With r2SCANh, we obtain for Al16C8TeS7 in #82 a cell volume per atom of 15.6 Å3/atom.
Calculations on ZrNiAu in #62 with r2SCAN yield a cell volume per atom of 16.6 Å3/atom.
Calculations on Pb2TeO5 in #15 with r2SCAN+rVV10 yield a cell volume per atom of 14.6 Å3/atom. In the lab, it shows a volume of 14.66 Å³/atom (diffraction).
With r2SCAN+U, we obtain for Mg2MnWO6 in #2 a cell volume per atom of 11.3 Å3/atom.
With r2SCAN+D4, we obtain for Sb2AsSe in Cm a cell volume per atom of 26.1 Å3/atom.
With r2SCAN, we obtain for La4As3 in I-43d a cell volume per atom of 28.0 Å3/atom.
With r2SCAN+rVV10, we obtain for half-Heusler LiMgBi a cell volume per atom of 25.6 Å3/atom.
With r2SCAN, we obtain for Ca4Zr3IrV8O32 in #5 a cell volume per atom of 12.5 Å3/atom.
Calculations on dufrenoysite Pb2As2S5 with r2SCAN+rVV10 yield a cell volume per atom of 23.8 Å3/atom. In the lab, Pb2As2S5 (P21) shows a volume of 23.64 Å³/atom (diffraction).
Calculations on Zr2CN in #166 with PBEsol yield a cell volume per atom of 12.3 Å3/atom.
Calculations on Sr2SiSe4 in P21/c with r2SCAN+rVV10 yield a cell volume per atom of 27.7 Å3/atom.
With r2SCAN+rVV10, we obtain for B3 BeSe a cell volume per atom of 17.2 Å3/atom.
Calculations on Ge4Te3Se in #160 with r2SCAN+rVV10 yield a cell volume per atom of 26.5 Å3/atom.
Calculations on Ra8In8O19 in Cm with HSE06 yield a cell volume per atom of 18.0 Å3/atom.
With r2SCAN, we obtain for AlNbO4 in #109 a cell volume per atom of 10.3 Å3/atom.
With r2SCAN+rVV10, we obtain for NbNi3 in #59 a cell volume per atom of 11.9 Å3/atom. When it is measured, the volume is 12.44 Å³/atom (diffraction).
With r2SCAN, we obtain for NaCo2Ga3 in #63 a cell volume per atom of 16.5 Å3/atom.
Calculations on Pb3Bi2Te6 in #166 with r2SCAN+rVV10 yield a cell volume per atom of 34.5 Å3/atom.
With r2SCAN, we obtain for Ti16F in #164 (treated as non-magnetic) a cell volume per atom of 16.6 Å3/atom.
With r2SCAN, we obtain for ZrTi3As2 in #107 a cell volume per atom of 16.9 Å3/atom.
With r2SCAN+rVV10, we obtain for NiSb15Si16Te48 in #146 a cell volume per atom of 31.9 Å3/atom.
With r2SCAN, we obtain for U2Al3Si in #166 a cell volume per atom of 18.8 Å3/atom.
Calculations on Li2Sn2Se3 in #14 with r2SCAN+rVV10 yield a cell volume per atom of 24.4 Å3/atom.
With r2SCAN, we obtain for Li5InSe4 in #11 a cell volume per atom of 20.5 Å3/atom.